Benchmark for CaSiN2 (Pbca)

Band gap. Calculations give 5.50 eV with PBE0, 4.93 eV with TASK, on the r²SCAN structure, 5.21 eV with B3LYP, on the r²SCAN structure, 3.58 eV with vdW-DF-cx, 4.01 eV with SCAN, 5.65 eV with PBEsol-1/2, on the r²SCAN structure, 5.52 eV with G0W0 from HSE06, on the r²SCAN structure, 3.45 eV with PBE, 4.02 eV with r²SCAN, 3.50 eV with LDA, 3.49 eV with PBEsol, 4.83 eV with HSE06, 3.45 eV with RPBE and 4.94 eV with HSE06+D3. Measurements give 4.5 eV (optical gap, at an unstated temperature, by diffuse reflectance).

Volume. Calculations give 12.01 Å³/atom with OFR2, 11.98 Å³/atom with PBE+D3, 11.65 Å³/atom with HSE06+D3, 11.65 Å³/atom with LDA, 11.99 Å³/atom with PBEsol, 12.02 Å³/atom with vdW-DF-cx, 12.34 Å³/atom with BEEF-vdW, 12.05 Å³/atom with PBE0, 12.06 Å³/atom with HSE06, 11.86 Å³/atom with revPBE+D3, 11.9 Å³/atom with r²SCAN+rVV10, 12.03 Å³/atom with r²SCAN, 12.65 Å³/atom with RPBE and 12.32 Å³/atom with PBE. Measurements give 12.11 Å³/atom (150 K, diffraction).